First-principles data

formula; space group; method; result; measured
Au2Ba; P6/mmm; PBEsol; "ρ_calc 10.74 g/cm³; average nearest-neighbor distance 3.009 Å; a-axis lattice constant 4.829 Å; c 4.069 Å; average nearest-neighbor distance at the 3-coordinate Au site 2.788 Å"; a = 4.804, c = 4.119 Å (diffraction)
Zn2STe; Cm; r2SCAN; "ρ_calc 5.061 g/cm³; average nearest-neighbor distance 2.411 Å; a-axis lattice constant 26.63 Å; length of lattice vector b 4.077 Å; c 7.048 Å; conventional unit cell angle β 94.86 deg"; -